Computed values

Within PET-MAD-S 1.6 (machine-learned potential), AlB2-type TaB2 [P6/mmm] (+2.4% biaxial strain in the (10-10) plane) is found to have a volume of 9 Å³ per atom. As measured, unstrained TaB2 (P6/mmm) has a volume of 8.93 Å³/atom (diffraction).